Calculated properties

According to PET-OMat-S+D3(BJ) (machine-learned potential), Sc6In2GaN9 in P-31m has a transverse wave speed cT in a polycrystalline solid of 4.593 km s⁻¹ and a Debye temperature (elastic) of 674.9 K.
According to HSE06@PBE, the (110) surface plane of disodium tetrasulfide (NaS2) in I-42d (film thickness 6.9 Å) has an E_vac − E_CBM of 2.94 eV.
At the revPBE+D3(BJ) level, the PbSn3O8(010) surface in Cmmm (film thickness 10.4 Å) shows a calculated lowest direct band-gap energy E_dir of 0.234 eV.
According to GGA-PBE, Pb2SnSe3 in C2/m (remark: doubtful: the k-points may have missed a band edge, or a crossing of bands) has a calculated highest occupied to lowest unoccupied eigenvalue gap of 0.038 eV.
According to GGA-PBEsol, In substituting for Si in Ta6GeSi in Pm-3 (1 in 4) has a near-Fermi-level density of states (DOS, window half-width ≈ 0.4 eV) of 0.903 states/eV per atom.
According to PET-OMat-S (machine-learned potential), Pb substituting for Al in zinc-blende AlP in F-43m (1 in 16) has a ΔE_sub of 2.22 eV.
At the SCAN level, Pb3Sn2Se2Te3 in Imm2 (remark: doubtful: it includes the strain energy of another functional's geometry) shows an E_f of -0.38 eV/atom.
According to SevenNet-l3i5 (machine-learned potential), the Ba2Bi2O2Se3(010) surface in C2/m (film thickness 6.2 Å) has a surface energy γ of 0.57 J/m².
At the GGA-PBE level, the PtBiTe(001) surface in P213 (film thickness 6.8 Å) shows a calculated lowest direct band-gap energy E_dir of 0.259 eV.
According to PET-MAD-S 1.6+D3(BJ) (machine-learned potential), Sn2GeS3Se3 in P31m has a Hill-averaged shear modulus GH of 18.51 GPa, an E_VRH of 47.48 GPa, an ω_max(Γ) of the simulation cell of 336.4 cm-1, a mixing energy relative to GeSSe and SnSSe in the P3m1 structure of 17.64 meV/atom and an isotropic Poisson ratio (VRH) of 0.283.
According to GGA-PBE, the Nb2AsP(010) surface in Pc (film thickness 19.1 Å) has an electron work function of 3.99 eV.
According to DFT-LDA, HfSiO4 in I41/amd has a reciprocal of the direction-averaged inverse hole effective mass of 2.306 mₑ and an ω_max(Γ) of the simulation cell of 1033 cm-1.
According to GGA-PBEsol, Sn3PbTe4 in Pm-3m has a calculated highest occupied to lowest unoccupied eigenvalue gap of 0.000 eV.
At the LAK level, Fe3Co2Ni in P4/mmm shows a net magnetization of 2.27 μB/atom.
According to rVV10, a two-dimensional structure of MoSeTe in P63mc (4-layer stack) has an average nearest-neighbor distance of 2.642 angstrom, a z_max − z_min of the atomic positions of 24.02 angstrom and an average interlayer spacing of 6.834 angstrom.
According to GGA-PBEsol, the KNa2AsO4(100) surface in I-42m (film thickness 11.5 Å) has an E_vac − E_CBM of 2.97 eV.
According to r²SCAN, the ThFe2CSi(100) surface in Cmcm (film thickness 7.7 Å) has a net magnetization of 0.39 μB/atom.
According to r2SCAN+rVV10, the (001) surface plane of zirconium ruthenium phosphide (ZrRuP) in Pnma (film thickness 10.9 Å) has a near-Fermi-level density of states (DOS, window half-width ≈ 0.2 eV) of 0.683 states/eV per atom.
According to GGA-PBE, the ThCr2Si2-type BaPd2As2(100) surface (film thickness 6.8 Å) has a surface energy γ of 0.68 J/m².
At the LAK level, CSi5 in P-6m2 shows a near-Fermi-level density of states (DOS, window half-width ≈ 0.4 eV) of 0.066 states/eV per atom.
At the r²SCAN level, the (11-20) surface of Ca2Zn2S3Se in P3m1 (10.4 Å film) shows an E_vac − E_CBM of 2.53 eV.
At the GGA-PBEsol level, the zinc-blende SiGe(110) surface (H-capped slab of thickness 15.7 Å) shows a nucleus-to-nucleus film thickness excluding hydrogen atoms of 13.64 angstrom and a smallest separation between two non-hydrogen atoms of 2.382 angstrom.
At the GGA-PBE level, SnSiC2 in R3m shows a unit cell dimension a of 3.349 angstrom, a length of lattice vector c of 16.50 angstrom, a ρ of 5.309 g cm⁻³, an average nearest-neighbor distance of 1.963 angstrom and a min. internuclear distance of 1.862 angstrom.
According to vdW-DF2, Pt2Se2TeS in Pm (remark: doubtful: it includes the strain energy of another functional's geometry) has a mixing energy relative to PtSeTe and PtSeS in the P3m1 structure of -0.422 meV/atom.
At the HSE06@PBE level, a two-dimensional structure of SnGeSb4Te8 in P2/m (1 monolayer) shows an ionization potential of 4.87 eV.
According to r²SCAN, a S substitutional on C (site 3 of 3) in Hf3Nb2C5 in C2/m (1 out of 15) has a ΔE_sub of -0.29 eV.
At the DFT-LDA level, HfZrVSe6 in P3m1 shows a net magnetization of 0.20 μB/atom.
According to rSCAN, LaIr3B2 in P6/mmm has a near-Fermi-level density of states (DOS, window half-width ≈ 0.4 eV) of 0.347 states/eV per atom.
At the r²SCAN level, barium metaantimonate (BaSb2O6) in P-31m shows an atomic volume of 15.8 Å^3/atom. Experimentally, it has a volume of 15.59 Å³/atom (294 K, diffraction).
At the BLYP level, the MgSnAs2(11-20) surface in R3m (film thickness 8.6 Å) (remark: doubtful: it includes the strain energy of another functional's geometry) shows a surface energy γ of 0.38 J/m².
At the r²SCAN level, MgInPO5 in P21/c shows an average electron effective mass of 0.47 mₑ.
At the PET-OMat-S (machine-learned potential) level, TaNbC2 in P-6m2 shows a Hill-averaged shear modulus GH of 105.5 GPa, an E_VRH of 280.2 GPa, an elastic constant C11 of 440.6 GPa, an elastic constant C12 of 179.7 GPa, an elastic constant C13 of 151.6 GPa and an elastic constant C33 of 618.9 GPa.